Simulation summary

At the MACE-MPA-0 (machine-learned potential) level, Sc3BiO6 (space group R3) (+0.5% uniaxial strain along [0001]) shows a volume of 13.1 Å³/atom.

According to rev-vdW-DF2, Ga₄TeSe₂S (space group #8) (+2.4% biaxial strain parallel to (001), zero out-of-plane strain) has an electron effective mass of 0.19 m_e.

At the DFT (LDA) level, cubic perovskite lanthanum aluminate (ε_biax = -0.8% in the (001) plane) shows an electron effective mass of 0.49 m_e.

At the DFT-PBEsol level, Hf5Zr3N8 (space group Cm) (-3% uniaxial strain along [010], other dimensions held) shows a density of states within about 0.4 eV of the Fermi level of 0.290 states/eV per atom and a uniaxial stress, positive in tension of -16.19 GPa.

According to SevenNet-0+D3(BJ) (machine-learned potential), NaBeSb (space group #194) (-2.4% biaxial strain parallel to (0001), zero out-of-plane strain) (remark: without LO-TO splitting) has a highest zone-center phonon of 428 cm-1.

According to DFT (r2SCAN), rock-salt beryllium oxide (remark: doubtful: it includes the strain energy of another functional's geometry) has an energy relative to the wurtzite structure of 486.8 meV/atom.

At the DFT-PBE level, Mg₅CuO₆ (space group #12) shows a formation energy of -2.32 eV/atom.

At the PET-MAD-S 1.6 (machine-learned potential) level, ordered Mg₂Si₀.₅Ge₀.₅ (space group #166) (ε_biax = +0.8% in the (0001) plane) shows a lowest optical phonon at the zone centre (negative if imaginary) of 112.0 cm⁻¹.

According to DFT (LDA), PbRuO4 (space group Cmmm) (at 12 GPa) has a density of states within about 0.4 eV of the Fermi level of 0.568 states/eV per atom and a largest spin moment on one atom of 0.844 μB.

At the DFT-PBE level, CsCl-type sodium chloride shows a volume of 21.4 Å³/atom. Experimentally, NaCl (Fm-3m) has a volume of 21.99 Å³/atom (293 K, diffraction).

At the PBE+D3(BJ) level, antifluorite sodium sulfide (ε_biax = -0.5% in the (001) plane) shows an energy relative to the unstrained cell of 0.305 meV/atom and a mean in-plane stress, positive in tension of -0.326 GPa.

According to DFT-PBEsol, ordered Sc₀.₂₅In₀.₇₅N (space group #8) has a lattice constant a of 12.80 Å, a lattice constant b of 3.532 Å, a lattice constant c of 6.100 Å, a density of 6.098 g/cm³, a mean distance to the nearest neighbour of 2.126 Å and a β of the conventional cell of 118.4 °.